Crystal & Space group & System & Method & Remark & Result & measured \\
\hline
B11 ZrAg & P4/nmm & - & r2SCAN & - & lattice constant a 3.479 Å; lattice constant c 6.611 Å & a = 3.47 Å (TiCu type (B11)) \\
zinc blende Al0.67Sc0.33N with Ga on 16.7% of the cation sites & - & stress-free, one quasi-random Al24Sc16Ga8N48 cell & PBEsol & - & lattice constant a 4.553 Å & - \\
perovskite (SrTiO3)_4 containing 3 substitutional Ba at Sr positions & - & lowest arrangement found, (110) film at -2% biaxial strain, space group Pmm2, pseudocubic axes a ≤ b & PBEsol & not checked against measurements; for one orientation of the dopants & lattice constant a 3.954 Å; lattice constant b 3.954 Å; lattice constant c 3.886 Å; volume per formula unit 60.73 Å³; mean bond angle at the anions that join octahedra 173.7 degrees; largest deviation of a cell angle from 90° 1.9 degrees & - \\
GaN in the NaCl (B1) structure containing 4.17% magnesium and 2.08% niobium on the metal sites & - & relaxed lattice parameters and positions (zero stress), one Ga45Mg2NbN48 SQS, no configurational averaging & r2SCAN & not checked against measurements & lattice constant a 4.231 Å & - \\
wurtzite AlN with Sc on 16.7% of the cation sites, with the dopants filling whole columns along c & - & stress-free, Al40Sc8N48 cell & HSE06 & - & lattice constant a 3.182 Å; lattice constant c 4.986 Å & - \\
Hf5GaSn3 & P6_3/mcm, No. 193 & - & r2SCAN & - & lattice constant a 8.601 Å; lattice constant c 5.804 Å & a = 8.556, c = 5.786 Å (single crystal, single-crystal X-ray diffraction) \\
rs-AlN with 20.8 cation% B & - & relaxed lattice parameters and positions (zero stress), one Al38B10N48 SQS, no configurational averaging & LDA & not checked against measurements & lattice constant a 4.022 Å & - \\
LuRu3B2 & P6/mmm, No. 191 & - & PBEsol & the lattice has imaginary phonons at 295 K in one or more functionals & lattice constant a 5.4194 Å; lattice constant c 2.987 Å & a = 5.454 Å (hexagonal CeCo3B2 type) \\